At the DD-RSH-CAM level, magnesium metasilicate in C2/m, monoclinic (+2.4% equibiaxial strain in (001), other strain components zero) shows a theoretical minimum vertical band gap of 8.710 eV. When unstrained MgSiO3 (enstatite, Pbca) is measured, the band gap is 8.8 eV (300 K, normal-incidence specular reflectance).
According to HSE06, Hf3PtS3Se5 in P3m1, trigonal ((0001) in-plane biaxial strain of +1%) has a theoretical minimum vertical band gap of 1.649 eV.
At the r²SCAN level, InAl5As3P3 in P3m1, trigonal ((0001) in-plane biaxial strain of -1%) shows a theoretical minimum vertical band gap of 1.762 eV.
At the r2SCAN+D4 level, In3AsS3 in Cm, monoclinic (ε_[001] = +1.5%, uniaxial) shows a theoretical minimum vertical band gap of 0.777 eV.
At the GGA-PBEsol level, Sr2ZnO2I2 in C2/m, monoclinic shows a theoretical minimum vertical band gap of 3.397 eV.
At the QSGW level, alpha-PbO2-type germanium dioxide shows a theoretical minimum vertical band gap of 5.643 eV. In the lab, GeO2 (rutile, P42/mnm) shows a band gap of 4.68 eV.
According to DD-RSH-CAM, SiO2 in Ibam (at 6 GPa) has a theoretical minimum vertical band gap of 10.31 eV. When SiO2 (P42/mnm) at ambient pressure is measured, the optical gap is 8.75 eV (single crystal, 290 K, optical absorption threshold).
According to r2SCAN0, seleninyl fluoride in Pca21, orthorhombic has a theoretical minimum vertical band gap of 6.599 eV.
At the GGA-PBEsol level, magnesium nitride in P63/mmc, hexagonal (-2.25% equibiaxial strain in (0001), other strain components zero) shows a theoretical minimum vertical band gap of 1.474 eV. Experiment gives unstrained Mg3N2 (Ia-3) a band gap of 2.8 eV.
According to DD-RSH-CAM, K2Na3H5 in C2/m, monoclinic has a theoretical minimum vertical band gap of 6.112 eV.
According to HSE06, Al3PAs2 in I-4m2, tetragonal ((001) in-plane biaxial strain of +2%) has a theoretical minimum vertical band gap of 2.450 eV.
At the HSE06+D3(BJ) level, BiSbTe5 in Cm (-2% uniaxial strain along [010]) shows a theoretical minimum vertical band gap of 0.961 eV.
According to HSE06, Rb2NaAsBr2Cl4 in I4/mmm, tetragonal (keeping the Cs2NaAsBr2Cl4 lattice) has a theoretical minimum vertical band gap of 3.850 eV.
According to HSE06+D3(BJ), AsP3O4F4 in P1 (remark: doubtful: it relaxed to a cell whose proportions differ from the given one's by over 8%) has a theoretical minimum vertical band gap of 5.343 eV.
According to LDA, KSeO2Br in P21/m, monoclinic has a theoretical minimum vertical band gap of 1.671 eV.
According to LDA+U, HfSn2O6 in P-31m, trigonal has a theoretical minimum vertical band gap of 2.590 eV.
At the HSE06+D3(BJ) level, ZrTiS4 in P-3m1, trigonal (-2.25% equibiaxial strain in (0001), other strain components zero) shows a theoretical minimum vertical band gap of 1.272 eV.
At the r²SCAN level, GaAl2B2N5 in Imm2 shows a theoretical minimum vertical band gap of 3.421 eV.
According to B3PW91, LiMgTlF4 in I4mm, tetragonal has a theoretical minimum vertical band gap of 5.252 eV.
At the TPSSh level, MgCdSSe in P3m1 (at 2 GPa) shows a theoretical minimum vertical band gap of 2.313 eV.
According to HSE06, Ga2STe2 in Imm2, orthorhombic (P = 6 GPa) has a theoretical minimum vertical band gap of 2.133 eV.
At the HSE06 level, Sn2TiS3Se3 in P3m1, trigonal (P = 2 GPa) shows a theoretical minimum vertical band gap of 1.057 eV.
According to DD-r2SCANH, niobium pentoxide in Pmmn, orthorhombic has a theoretical minimum vertical band gap of 5.223 eV. Experimentally, Nb2O5 (orthorhombic, Pbam) has a band gap of 3.5 eV.
According to HSE06, fluorite CdF2 in Fm-3m has a theoretical minimum vertical band gap of 5.764 eV. In the lab, it shows a smallest direct gap of 8.4 eV.
At the LDA (VWN) level, LaY2LuO6 in P3m1, trigonal shows a theoretical minimum vertical band gap of 4.007 eV.
According to DSH, Li2AlO2F in P-3m1 has a theoretical minimum vertical band gap of 11.00 eV.
According to HSE06, YAgSe2 in C2/m (+1% biaxial strain in the (010) plane, other dimensions held) has a theoretical minimum vertical band gap of 2.674 eV.
At the vdW-DF-cx level, MgZn2S3 in I-4m2, tetragonal (applied [001]–[110] shear of +1.5%) shows a theoretical minimum vertical band gap of 2.470 eV.
At the HSE06 level, Sc2Te2Se in Cc, monoclinic (applied [010]–[001] shear of +3%) shows a theoretical minimum vertical band gap of 1.340 eV, a ΔE vs. the undeformed cell of 2.874 meV atom⁻¹ and a tangential stress of 1.086 GPa.
According to HSE06, B1 indium nitride (ε_[110] = -3%, uniaxial) has a theoretical minimum vertical band gap of 1.986 eV, a ΔE vs. the undeformed cell of 11.14 meV atom⁻¹ and a uniaxial stress (+ tensile, − compressive) of -9.760 GPa. In experiments on unstrained InN (P63mc), the band gap is 0.7 eV (300 K, direct).
At the WC level, cubic boron arsenide shows a theoretical minimum vertical band gap of 3.252 eV. As measured, BAs (F-43m) has a smallest direct gap of 4.12 eV (zinc blende, 300 K, spectroscopic ellipsometry).
At the mBJ level, Mg5ZnO6 in P4/mmm, tetragonal ((001) in-plane biaxial strain of +2%) shows a theoretical minimum vertical band gap of 5.703 eV.